PBE+U run on BaV₂O₅ (barium vanadium oxide) [C2, No. 5] finished: lattice parameter a = 17.06 Å, unit-cell edge length b = 4.016 Å, unit-cell edge length c = 9.217 Å, conventional unit cell angle β = 103.9 degrees
DFT-r2SCAN run on Hf₂Ti₂AlN₃ (hafnium titanium aluminum nitride) [P6₃/mmc, No. 194] finished: lattice parameter a = 3.101 Å, unit-cell edge length c = 23.98 Å, density = 8.675 g/cm^3, mean distance to the closest neighbouring atom = 2.249 Å, minimum first-shell coordination distance d_min of Hf = 2.199 Å, longest Hf bond length in the first coordination shell = 2.257 Å
DFT-PBEsol run on Sn4PbGe3 [Pm] finished: lattice parameter a = 6.313 Å, unit-cell edge length b = 4.395 Å, unit-cell edge length c = 8.879 Å, density = 6.066 g/cm^3, mean distance to the closest neighbouring atom = 2.620 Å, conventional unit cell angle β = 90.09 degrees
DFT-PBE run on Dy2Co2In3 [Pnma] finished: lattice parameter a = 18.12 Å, unit-cell edge length b = 4.283 Å, unit-cell edge length c = 7.428 Å
PBE+U run on GdNi₃Si₂ (gadolinium nickel silicide) [Imma, No. 74] finished: lattice parameter a = 6.764 Å, unit-cell edge length b = 9.336 Å, unit-cell edge length c = 5.392 Å
DFT-r2SCAN run on B2 PdAl finished: lattice parameter a = 3.052 Å, density = 7.793 g/cm^3, mean distance to the closest neighbouring atom = 2.643 Å; vs experiment: a = 3.036 Å (CsCl type, high-temperature form), density = 7.812 g/cm³ (cubic, phase stable above 1128 K, X-ray)
PBE+D3(BJ) run on NbSe₂Br₂ [C2/m, No. 12], (001) in-plane biaxial strain of +3.6% finished: lattice parameter a = 6.840 Å, unit-cell edge length b = 12.10 Å, unit-cell edge length c = 6.911 Å, density = 5.153 g/cm^3, mean distance to the closest neighbouring atom = 2.566 Å, minimum first-shell coordination distance d_min of Br = 2.791 Å; vs experiment: NbSe2Br2 (C2/m): a = 6.662, b = 11.677, c = 7.083 Å (293 K, X-ray diffraction, on the paper's own axes)
DFT-PBEsol run on W-Mo compound WMo₂ [Fmmm, No. 69], +1.5% uniaxial strain parallel to [001] finished: lattice parameter a = 3.126 Å, unit-cell edge length b = 4.415 Å, unit-cell edge length c = 13.50 Å, density = 13.40 g/cm^3, mean distance to the closest neighbouring atom = 2.705 Å, minimum first-shell coordination distance d_min of Mo = 2.705 Å
PBE+D3(BJ) run on ordered NbWS₀.₅Se₃.₅ [Pm, No. 6], (001) in-plane biaxial strain of -1% finished: lattice parameter a = 5.719 Å, unit-cell edge length b = 3.306 Å, unit-cell edge length c = 12.58 Å, density = 7.945 g/cm^3, mean distance to the closest neighbouring atom = 2.509 Å, minimum first-shell coordination distance d_min of Se = 2.528 Å
DFT-PBE run on rocksalt lead monotelluride [Fm-3m, No. 225] finished: lattice parameter a = 6.569 Å, density = 7.845 g/cm^3, mean distance to the closest neighbouring atom = 3.285 Å; vs experiment: a = 6.45 Å (286 K), density = 8.16 g/cm³ (altaite, 293 K)
PBE+D3(BJ) run on NbW₂MoSe₈ (niobium tungsten molybdenum selenide) [Pmm2, No. 25], (010) in-plane biaxial strain of -1.5% finished: lattice parameter a = 3.267 Å, unit-cell edge length b = 12.71 Å, unit-cell edge length c = 5.661 Å, density = 8.391 g/cm^3, mean distance to the closest neighbouring atom = 2.532 Å, minimum first-shell coordination distance d_min of Mo = 2.527 Å
DFT-PBEsol run on Ga₂AlAs₃ (gallium aluminum arsenide) [Imm2, No. 44] finished: lattice parameter a = 4.023 Å, unit-cell edge length b = 12.07 Å, unit-cell edge length c = 5.686 Å, density = 4.706 g/cm^3, mean distance to the closest neighbouring atom = 2.460 Å
DFT-PBEsol run on InCo₃BiS₂ (indium cobalt bismuth sulfide) [R-3m, No. 166], (0001) in-plane biaxial strain of +1.5% finished: lattice parameter a = 5.428 Å, unit-cell edge length c = 13.12 Å, density = 8.405 g/cm^3, mean distance to the closest neighbouring atom = 2.307 Å, minimum first-shell coordination distance d_min of In = 2.690 Å, longest In bond length in the first coordination shell = 2.690 Å
DFT-PBEsol run on lithium calcium orthosilicate [I-42m, No. 121], under an applied pressure of 5 GPa finished: lattice parameter a = 4.981 Å, unit-cell edge length c = 6.248 Å, density = 3.129 g/cm^3, mean distance to the closest neighbouring atom = 1.798 Å, minimum first-shell coordination distance d_min of O = 1.640 Å, longest O bond length in the first coordination shell = 1.640 Å; vs experiment: Li2CaSiO4 (I-42m) at ambient pressure: a = 5.047, c = 6.486 Å (diffraction)
DFT-PBE run on PdNi₇Ge₄Si₄ [Pm, No. 6] finished: lattice parameter a = 5.813 Å, unit-cell edge length b = 3.399 Å, unit-cell edge length c = 10.81 Å, density = 7.154 g/cm^3, mean distance to the closest neighbouring atom = 2.341 Å, conventional unit cell angle β = 90.07 degrees
DFT-PBEsol run on VSeTe, 2D sheet finished: lattice parameter a = 3.404 Å, mean distance to the closest neighbouring atom = 2.540 Å, separation of the outermost nuclei along the surface normal = 3.325 Å
DFT-PBEsol run on Li₁₂Au₄SO₁₁ [Amm2, No. 38] finished: lattice parameter a = 3.665 Å, unit-cell edge length b = 12.96 Å, unit-cell edge length c = 13.09 Å, density = 5.763 g/cm^3, mean distance to the closest neighbouring atom = 1.947 Å, minimum first-shell coordination distance d_min of Au = 1.985 Å
PBE+U run on K₂LiCo₃F₁₂ (potassium lithium cobalt fluoride) [C2/m, No. 12] finished: lattice parameter a = 12.13 Å, unit-cell edge length b = 7.351 Å, unit-cell edge length c = 7.103 Å, conventional unit cell angle β = 122.7 degrees
DFT-PBEsol run on theta-aluminium oxide [C2/m, No. 12] finished: lattice parameter a = 11.81 Å, unit-cell edge length b = 2.921 Å, unit-cell edge length c = 5.637 Å, density = 3.591 g/cm^3, mean distance to the closest neighbouring atom = 1.792 Å, conventional unit cell angle β = 104.1 degrees; vs experiment: a = 11.86, c = 5.63 Å (powder, X-ray diffraction, on the paper's own axes), density = 3600 kg/m³ (θ, approximate value)
DFT-PBE run on GaAl2InO6 [Cm], +2% biaxial strain in the (001) plane finished: lattice parameter a = 12.50 Å, unit-cell edge length b = 3.116 Å, unit-cell edge length c = 5.978 Å, density = 4.950 g/cm^3, mean distance to the closest neighbouring atom = 1.898 Å, minimum first-shell coordination distance d_min of Al = 1.800 Å
DFT-r2SCAN run on Ni₃Pb₂S₂ (nickel lead sulfide) [R-3m, No. 166], (0001) in-plane biaxial strain of +3% finished: lattice parameter a = 5.795 Å, unit-cell edge length c = 13.31 Å, density = 8.425 g/cm^3, mean distance to the closest neighbouring atom = 2.358 Å, minimum first-shell coordination distance d_min of S = 2.166 Å, longest S bond length in the first coordination shell = 2.166 Å; vs experiment: unstrained Ni3Pb2S2 (shandite (β), R-3m): a = 5.576, c = 13.658 Å (298 K); unstrained Ni3Pb2S2 (shandite, R-3m): density = 8.87 g/cm³ (calculated from X-ray cell)
DFT-PBEsol run on vacancy-ordered double perovskite rubidium hexaiodopalladate(IV) finished: lattice parameter a = 11.04 Å, density = 5.124 g/cm^3, mean distance to the closest neighbouring atom = 2.952 Å; vs experiment: a = 11.185 Å (diffraction)
DFT-PBEsol run on YSc₃AlInN₆ [Pmm2, No. 25], -0.8% uniaxial strain parallel to [100] finished: lattice parameter a = 3.168 Å, unit-cell edge length b = 4.587 Å, unit-cell edge length c = 9.536 Å, density = 5.387 g/cm^3, mean distance to the closest neighbouring atom = 2.212 Å, minimum first-shell coordination distance d_min of N = 2.137 Å
DFT-PBE run on Ca4Fe3B2C3 [C2/m] finished: lattice parameter a = 11.96 Å, unit-cell edge length b = 3.704 Å, unit-cell edge length c = 9.976 Å, conventional unit cell angle β = 113.8 degrees